DFT results

formula	symmetry	case	functional	remark	work function [eV]	experiment
PtTe₂	P6₃mc	two-dimensional structure, 2-layer	r²SCAN+D3(BJ)	doubtful	4.32	PtTe2 (1T, P-3m1): work function = 4.65 eV (single crystal, (001) face, ultraviolet photoelectron spectroscopy)
(001) BaPtIn₂ surface	Cmcm	12.0 Å slab	MVS	-	3.83	-
(010) oP10-FeB₄ surface	-	10.5 Å slab	DFT (r2SCAN)	-	5.86	-
Ti₂MoGe₂Si₄	-	(001) surface slab, thickness ≈ 13 Å, indices referred to the ordered cell, Ni substituted for the outermost Si	hybrid DFT (HSE06)	-	4.23	-
(100) Ba₂In surface	Pnma	11.7 Å slab	DFT-PBEsol	-	2.22	-
(101) Ta₄Mn surface	I4/m	8.6 Å slab	DFT-PBEsol	-	3.67	-
(112̄0) CaY₂Te₃ surface	P3̄m1	6.5 Å slab	vdW-DF2	-	3.44	-
(110) Ni₅Cu surface	P4/mmm	5.2 Å slab	DFT-PBEsol	-	5.03	-
(100) Mg₂Ga₂Al₃ surface	C2/m	9.4 Å slab	hybrid DFT (HSE06)	-	4.07	-
(100) SrLa₂Sn₂ surface	P4/mbm	4.5 Å slab	HISS	-	2.58	-
(100) Ca₂Ir₂Ni surface	Immm	6.5 Å slab	DFT (LDA)	-	3.09	-
(010) Sr₂Ag₂In surface	C2/c	12.2 Å slab	hybrid DFT (HSE06)	-	2.92	-
(100) Hf₆C₃N₂O surface	C2/m	6.8 Å slab	DFT (r2SCAN)	-	2.44	-
Ti4BiN2S	P-6m2	(11-20) surface, 4.8 Å film	r²SCAN+SOC	-	3.78	-
Ti2WMoC4	R3m	(11-20) surface, 4.6 Å film	DFT (LDA)	-	4.45	-
(001) HfFeGe surface	I4/mmm	19.7 Å slab	BEEF-vdW	-	3.67	-
(001) TaIrSi surface	Pnma	10.9 Å slab	HSE12s	-	4.57	-
Ta3VW2	P4/mmm	(110) surface, 9.0 Å film	DFT (r2SCAN)	-	4.88	-
(110) Sc₂RhZn surface	Fm3̄m	11.5 Å slab	optB86b-vdW	-	3.80	-
CoPdSb2	P-3m1	(10-10) surface, 6.8 Å film	hybrid DFT (HSE06)	-	4.57	-
(100) CaNiRuGe₂ surface	I4̄m2	6.0 Å slab	DFT (r2SCAN)	-	4.18	-
ZrNbN	P4/nmm	(110) surface, 9.3 Å film	DFT-PBEsol	-	3.75	-
(100) CaMgIn surface	P4/nmm	8.9 Å slab	r²SCAN+SOC	-	3.25	-
(112̄0) MgSc₄PdCu₂ surface	R3̄m	9.3 Å slab	DFT-PBEsol	-	3.66	-